DFT results

Within LDA, ZnCd₃SeTe₃ in Pmm2, #25 is found to have a transverse speed of sound in a polycrystal of 1.708 km/s and an elastic Debye temperature of 183.2 K.
As measured, unstrained InTaO4 (P2/c) has a highest zone-centre phonon of 829 cm⁻¹ (powder, Raman scattering). Within r²SCAN, InTaO4 in C2/m (+0.75% uniaxial strain along [010]) (remark: without LO-TO splitting) is found to have a highest zone-center phonon frequency of 912 cm⁻¹.
Cr3Ge in Pm-3n (-4.5% biaxial strain in the (111) plane) was studied in GGA-PBEsol, where its volume equals 11 Å³ per atom.
Within HSE, TiNbGe2As2 in P4mm is found to have a formation energy of -0.6 eV per atom.
Measurements on VB2 (P6/mmm) find a band gap of 0 eV (a metal, no gap). VB2 in P63/mmc was studied in GGA-PBEsol, where its computed band gap equals 0.0 eV.
Within HSE, VCuNi in P-6m2 is found to have a computed band gap of 0.0 eV.
TaNb₃Ga₄ in Cm, #8 was studied in r²SCAN, where its mean distance from Nb to its 11 nearest neighbours equals 2.902 Å and its mean distance from Ta to its 11 nearest neighbours equals 2.902 Å.
Ti₄ZnInP₂ in P6̄m2, #187 was studied in r²SCAN, where its formation energy equals -0.7 eV per atom.
La3Zn2Ga in Cmmm was studied in r²SCAN, where its formation energy equals -0.4 eV per atom.
Cs2PbCl2At2 in I4/mmm (+2% uniaxial strain along [110]) was studied in GGA-PBEsol, where its lowest optical phonon at the zone centre (negative if imaginary) equals 18.71 cm⁻¹, its mean electronic relative permittivity equals 4.103 and its long-wavelength refractive index (mean over directions) equals 2.026.
Within PET-OMAD-S (machine-learned potential), SrAl₄ in I4/mmm, #139 (remark: without LO-TO splitting) is found to have a highest zone-center phonon frequency of 361 cm⁻¹.
Within PET-OMAD-S+D3(BJ) (machine-learned potential), Hg₄BrCl₅I₂ in Fmm2, #42 (remark: doubtful: it relaxed to a cell whose proportions differ from the given one's by over 8%) is found to have a formation energy of -0.6 eV per atom.
Within PBE0, SrCaO₄ in C2, #5 ((001)-plane biaxial strain: +3%) is found to have a computed band gap of 5.8 eV.
Ag2CdGeSe2S2 in P1 was studied in HSE, where its lowest optical phonon at the zone centre (negative if imaginary) equals 28.88 cm⁻¹.
Ta₃Cr in P4/mmm, #123 (in the Ta₃W lattice) was studied in r²SCAN (remark: doubtful: the cells may be in different spin or electronic states, so their differences needn't come from the stated change), where its density of states within about 0.2 eV of the Fermi level equals 1.087 states/eV per atom and its mean Fermi velocity equals 4.175 10⁵ m/s.
NbCo5 in Cmmm was studied in HSE12s (remark: doubtful: the cell isn't fully relaxed), where its computed band gap equals 0.0 eV.
Ag₂NiCu in P4/mmm, #123 was studied in LDA, where its density of states within about 0.2 eV of the Fermi level equals 0.564 states/eV per atom and its mean Fermi velocity equals 5.201 10⁵ m/s.
Within RS-DDH+SOC, Pb₂Sn₂HgS₅ in Cm, #8 ((010)-plane biaxial strain: +1.5%) is found to have a computed band gap of 0.8 eV.
Within optB88-vdW, SrPdAg4 in P-6m2 (on the lattice of SrPdCu4) is found to have a density of states within about 0.2 eV of the Fermi level of 0.220 states/eV per atom.
Within MACE-MPA-0 (machine-learned potential), Ta₂Fe₃Mn in R3̄m, #166 is found to have a volume of 13 Å³ per atom.
CdHgZn₂Te₄ in I4̄, #82 was studied in LDA (remark: without LO-TO splitting), where its highest zone-center phonon frequency equals 193 cm⁻¹.
Sr2BiCl in R-3m was studied in r²SCAN, where its hole mass (harmonic mean over directions) equals 0.416 m_e.
ScAl₃N₄ in Pm, #6 was studied in r²SCAN, where its lattice constant a equals 5.044 Å, its lattice constant b equals 3.202 Å, its lattice constant c equals 5.611 Å, its density equals 3.333 g/cm³, its mean distance to the nearest neighbour equals 1.902 Å and its β of the conventional cell equals 90.34 °.
Within PET-OMAD-S (machine-learned potential), HfOsIrAl in F-43m is found to have a longitudinal speed of sound in a polycrystal of 4.878 km/s, a transverse speed of sound in a polycrystal of 2.683 km/s and an elastic Debye temperature of 359.2 K.
D019 MoIr₃ ((112̄0)-plane biaxial strain: +2.4%) was studied in r²SCAN, where its density of states within about 0.2 eV of the Fermi level equals 0.616 states/eV per atom, its energy relative to the unstrained cell equals 36.78 meV/atom and its mean in-plane stress, positive in tension equals 16.47 GPa.
ZrRuAl in P6̄2m, #189 was studied in optB86b-vdW, where its density of states within about 0.2 eV of the Fermi level equals 0.756 states/eV per atom.
MoAs₂ in C2/m, #12 (under 20 GPa) was studied in GGA-PBEsol, where its bulk modulus equals 244 GPa.
Within GW (G0W0 from PBE), MgZnSe₂ in R3m, #160 ((0001) biaxial strain, ε∥ = -3.6%, ε⊥ = 0) is found to have a computed smallest direct gap of 3.160 eV.
Within r²SCAN, VNi₂Ag in P4/mmm, #123 (in the VPd₂Ag lattice) is found to have a lowest optical phonon at the zone centre (negative if imaginary) of 51.84 cm⁻¹.
LiCuHfBr₆ in R3, #146 (strained +1.5% in shear between [11̄00] and [0001]) was studied in r2SCAN+D3(BJ)-ATM, where its computed smallest direct gap equals 2.259 eV.
Within HSE, Pb₄SnS₄Se in R3̄m, #166 is found to have a volume of 27 Å³ per atom.
When BaCu3O4 (Cmmm) is measured, the volume is 14.97 Å³/atom (diffraction). Within r²SCAN, BaCu₃O₄ in Cmmm, #65 is found to have a volume of 15 Å³ per atom.